crystal; space group; system; functional; remark; ω_max(Γ) [1/cm]; experiment
NbMo2; P-3m1; -; r2SCAN; without LO-TO splitting; 237; -
ordered Si0.5Ge0.5; R-3m; -1% biaxial strain in the (0001) plane; PBE; without LO-TO splitting; 480; Si0.5Ge0.5 (diamond-type random alloy, Fd-3m): highest zone-centre phonon 490 cm⁻¹ (film, 300 K, Raman scattering)
ordered In0.5Ga0.5As; P-4m2; on the lattice of InGaSb2; LDA; without LO-TO splitting; 187; -
CoCuAl2; P4/mmm; -; EAM (force field); without LO-TO splitting; 332; -
CaHfNi4Si4; C2/m; -; PET-OMat-S (machine-learned potential); without LO-TO splitting; 444; -
GaAs; -; -; PBE+D3; without LO-TO splitting; 263; highest zone-centre phonon 269.1 cm⁻¹ (polycrystal, 295 K, micro-Raman)
Lu6AuHg; Pm-3; -; PET-MAD-S 1.6 (machine-learned potential); without LO-TO splitting; 168; -
C11b NbSi2; -; -; PET-MAD-S 1.6 (machine-learned potential); without LO-TO splitting; 339; -
SnSi7; P-43m; +1% uniaxial strain along [110]; r2SCAN; without LO-TO splitting; 486; -
ordered Cs0.5Rb0.5I; P-3m1; on the lattice of CsRbBr2; PBE; without LO-TO splitting; 103; -
LuYAl2O6; P4/mmm; -; MACE-MPA-0 (machine-learned potential); without LO-TO splitting; 807; -
CaCl2; Fm-3m; -; PBEsol; without LO-TO splitting; 194; -
TiRuO4; P21/c; -; MACE-MPA-0 (machine-learned potential); without LO-TO splitting; 609; -
corundum-type In2O3; R-3c; -; PBEsol+D3(BJ); without LO-TO splitting; 587; highest zone-centre phonon 590.3 cm⁻¹ (powder, room-temperature Raman scattering)
CsCl-type LiAu; Pm-3m; -; PET-OMat-S (machine-learned potential); without LO-TO splitting; 322; -
InS; I4/mcm; -; PET-OMAD-S (machine-learned potential); without LO-TO splitting; 330; InS (Pnnm): highest zone-centre phonon 317.6 cm⁻¹ (single crystal, 300 K, Raman scattering)